Simulation summary

MACE-MPA-0 (machine-learned potential) predicts that V2Cr3Fe (space group R-3m) (remark: without LO-TO splitting) has a maximum zone-center phonon frequency (no LO-TO splitting) of 296 cm^-1. r²SCAN+SOC gives ZnSnSe (space group P3m1) a volume of 22.5 Å³ per atom. r2SCAN gives B2 CoGa (space group Pm-3m) (ε_biax = +1.5% in the (111) plane) a volume of 11.7 Å³ per atom. Measurements on unstrained CoGa (Pm-3m) find a volume of 11.98 Å³/atom (diffraction). PET-OMat-S (machine-learned potential) gives In5GaP6 (space group P3m1) (-2% biaxial strain in the (0001) plane) a volume of 24.8 Å³ per atom.